Computed values

According to r²SCAN, MgAg5 in P-62m has a mass density of 8.96 g/cc, an E_hull (compound itself excluded from the hull) of 7 meV/atom, an energy of cohesion of 2.76 eV per atom and a Fermi-level density of states of 0.27 per eV per atom.
According to HSE06, cubic F6GaRb2Tl in F-43m has a formation energy of -2.67 eV per atom.
According to r²SCAN, monoclinic Sr2CmTaO6 in Pc (remark: the magnetic order is undecided) has a largest local moment of 6.32 μ_B, a μ0M of 0.55 T and an energy advantage of parallel spin alignment over the best alternative arrangement of 0.0 meV per magnetic atom.
At the PBE level, orthorhombic GaInO3 in Pnma (non-spin-polarized) shows an atomic volume of 11.0 A^3/atom. Measurements on GaInO3 (P63/mmc) find a volume of 11.42 Å³/atom (diffraction).
At the r²SCAN level, Cs5MnO4 in P-1 shows an atomic volume of 27.8 A^3/atom.
According to r2SCAN+U, VBrCl2 in P-1 has a formation energy of -1.35 eV per atom.
According to r2SCAN+U, FeVO4 in Cc has a net spin moment of 0.00 μB/atom.
At the r2SCAN with independent particles and HSE06's gap, where absorption reaches 1 per μm level, orthorhombic CsF6IrMg in Imma (gap: HSE06, wavelength: 589, thickness: 500) (remark: by direct transitions alone, 0.24 eV above the indirect gap) shows an absorption onset (α = 1 μm⁻¹) of 4.01 eV.
At the HSEsol level, orthorhombic Ca2Se4Si in Fddd shows a formation energy of -1.46 eV per atom.
According to r2SCAN+rVV10, BaHPO4·H2O in P1 has a theoretical minimum vertical gap between the valence and conduction bands of 6.09 eV.
At the r²SCAN level, rhombohedral F8GePb in R-3 shows an atomic volume of 14.1 A^3/atom.
At the HSE06 level, hexagonal In2S4Zn in P-3m1 shows a theoretical VBM–CBM gap of 1.01 eV. When In2S4Zn (phase not stated) is measured, the band gap is 2.6 eV (single crystal, photoelectric measurements).